DFT results

In the lab, GeO2 (P42/mnm) at ambient pressure shows a volume of 9.22 Å³/atom (diffraction). When GeO₂ [P6₂22] (at p = 6 GPa) is calculated with DFT (PBE), the volume is 15.7 Å³/atom.
We ran PET-MAD-S 1.6+D3(BJ) (machine-learned potential) on BaZnF₂Cl₂ [R-3m] and found that its volume is 23.2 Å³/atom.
We ran DFT (PBEsol) on Ru₃PtNi₈ [C2/m] and found that its volume is 11.6 Å³/atom.
We ran DFT (PBEsol) on HfNbSi2 [Pmmm] and found that its volume is 16.2 Å³/atom.
We ran SevenNet-l3i5 (machine-learned potential) on Mg2C2O3S3 [C2] and found that its volume is 18.5 Å³/atom.
We ran DFT (PBE) on Cs₃Cl₂Br [Immm] ([100] axis strained uniaxially by -3.6%) and found that its volume is 45.6 Å³/atom.
We ran optB88-vdW on Cs2AgBiBr6 [Fm-3m] and found that its volume is 37.1 Å³/atom.
In experiments on ZrO2 (P21/c), the volume is 11.70 Å³/atom (diffraction). When monoclinic ZrO₂ is calculated with DFT (PBE) (remark: doubtful), the volume is 12.0 Å³/atom.
We ran DFT (LDA) on ordered SnS₁.₂₅Se₀.₇₅ [R3m] (under biaxial strain of +1.6% in the (0001) plane) and found that its volume is 24.3 Å³/atom.
We ran EAM (force field) on MoCuAl₁₀ [R-3] and found that its volume is 16.5 Å³/atom.
We ran MACE-MPA-0 (machine-learned potential) on shandite-type Rh₃Pb₂S₂ (under biaxial strain of +1% in the (0001) plane) and found that its volume is 19.7 Å³/atom.
We ran DFT (PBE) on Ta₃Pt₃Ge₂Si [P-6] and found that its volume is 16.0 Å³/atom.
When In₃AlAs₃Bi [Amm2] is calculated with r2SCAN+D4, the volume is 29.0 Å³/atom.
When unstrained ZnIn2Se4 (I-4) is measured, the volume is 26.60 Å³/atom (diffraction). We ran DFT (PBEsol) on ZnIn₂Se₄ [Aem2] (under biaxial strain of +1.2% in the (001) plane) and found that its volume is 26.8 Å³/atom.
We ran DFT (LDA) on PtRuNi2Si4 [Pm] and found that its volume is 12.8 Å³/atom.
When PbGa₄Te₇ [P-3m1] (under biaxial strain of -3% in the (0001) plane) is calculated with PBE+D3(BJ), the volume is 26.4 Å³/atom.